According to WC, zinc-blende BeS [F-43m] (+2% biaxial strain in the (110) plane) (remark: without LO-TO splitting) has a highest-frequency Γ mode without LO–TO splitting of 561 1/cm. At the PET-OMAD-S+D3(BJ) (machine-learned potential) level, montroydite (HgO) [Pnma, No. 62] (remark: without LO-TO splitting) shows a highest-frequency Γ mode without LO–TO splitting of 576 1/cm. At the PBEsol level, MgTe [P42/mnm] (at 1 GPa) (remark: without LO-TO splitting) shows a highest-frequency Γ mode without LO–TO splitting of 279 1/cm. At the r2SCAN level, SrPbO$_2$ (strontium lead oxide) [Pmmn, No. 59] (remark: without LO-TO splitting) shows a highest-frequency Γ mode without LO–TO splitting of 620 1/cm. At the PBEsol level, Pd$_2$Ti$_2$GeSi [R3m, No. 160] (remark: without LO-TO splitting) shows a highest-frequency Γ mode without LO–TO splitting of 311 1/cm. According to PBEsol, chalcopyrite CdGeP2 [I-42d] (-2% biaxial strain in the (110) plane) (remark: without LO-TO splitting) has a highest-frequency Γ mode without LO–TO splitting of 392 1/cm. At the rVV10 level, Pt$_2$ZrS$_2$Te$_4$ [P3m1, No. 156] (remark: without LO-TO splitting) shows a highest-frequency Γ mode without LO–TO splitting of 277 1/cm. At the r2SCAN level, AlV$_2$C MAX phase [P6$_3$/mmc, No. 194] (-1.5% biaxial strain in (11$\bar{2}$0), no Poisson relaxation) (remark: without LO-TO splitting) shows a highest-frequency Γ mode without LO–TO splitting of 727 1/cm. According to r2SCAN, CrGeN$_2$ [P6$_3$/mmc, No. 194] (remark: without LO-TO splitting) has a highest-frequency Γ mode without LO–TO splitting of 757 1/cm. At the optB88-vdW level, B1 ScN (remark: without LO-TO splitting) shows a highest-frequency Γ mode without LO–TO splitting of 283 1/cm. In the lab, ScN (Fm-3m) shows a highest zone-centre phonon of 340.7 cm⁻¹ (film, spectroscopic ellipsometry). According to PBEsol, VMnAl2 [F-43m] (-3% uniaxial strain along [110], other dimensions held) (remark: without LO-TO splitting) has a highest-frequency Γ mode without LO–TO splitting of 448 1/cm. At the LDA level, NiSi [Pmmn] (+4.5% shear strain between [010] and [100]) (remark: without LO-TO splitting) shows a highest-frequency Γ mode without LO–TO splitting of 434 1/cm. Experiment gives NiSi (Pnma) a highest zone-centre phonon of 398 cm⁻¹ (film, Raman scattering at room temperature). According to HSE06, ZnCuAgSiSe$_4$ [I$\bar{4}$, No. 82] (remark: without LO-TO splitting) has a highest-frequency Γ mode without LO–TO splitting of 415 1/cm. According to PBEsol, CsLi2Sb [Amm2] (remark: without LO-TO splitting) has a highest-frequency Γ mode without LO–TO splitting of 410 1/cm. At the PET-MAD-S 1.6 (machine-learned potential) level, PdIn intermetallic [Pnma, No. 62] (remark: without LO-TO splitting) shows a highest-frequency Γ mode without LO–TO splitting of 186 1/cm. At the SG4 level, RbLi2YCl6 [No. 148] (under 6 GPa) (remark: without LO-TO splitting) shows a highest-frequency Γ mode without LO–TO splitting of 384 1/cm. At the PBEsol level, Al$_4$Ga$_3$InCa$_2$Ba$_2$ [I4mm, No. 107] (remark: without LO-TO splitting) shows a highest-frequency Γ mode without LO–TO splitting of 267 1/cm. At the r2SCAN level, Ta2CN [P3m1] (remark: without LO-TO splitting) shows a highest-frequency Γ mode without LO–TO splitting of 680 1/cm. At the r2SCAN level, In$_2$Si$_2$O$_7$ [C2/m, No. 12] (-2% [001] uniaxial strain) (remark: without LO-TO splitting) shows a highest-frequency Γ mode without LO–TO splitting of 1162 1/cm. When unstrained In2Si2O7 (C2/m) is measured, the highest zone-centre phonon is 1175 cm⁻¹ (infrared spectroscopy). At the PET-OMAD-S (machine-learned potential) level, Pb$_4$CGe$_3$ [P3m1, No. 156] (remark: without LO-TO splitting) shows a highest-frequency Γ mode without LO–TO splitting of 426 1/cm. According to PBEsol, TaNiSi (tantalum nickel silicide) [F$\bar{4}$3m, No. 216] (pressure: 5 GPa) (remark: without LO-TO splitting) has a highest-frequency Γ mode without LO–TO splitting of 324 1/cm. According to LDA, CsCl-type KH [Pm-3m] (+1.2% biaxial strain in the (001) plane) (remark: without LO-TO splitting) has a highest-frequency Γ mode without LO–TO splitting of 465 1/cm. At the PET-OMat-S (machine-learned potential) level, MnPt$_2$ intermetallic [Immm, No. 71] (in the VPt$_2$ lattice) (remark: without LO-TO splitting) shows a highest-frequency Γ mode without LO–TO splitting of 210 1/cm. At the r2SCAN level, cubic Zr$_3$N$_4$ (-2% (001) biaxial strain) (remark: without LO-TO splitting) shows a highest-frequency Γ mode without LO–TO splitting of 694 1/cm.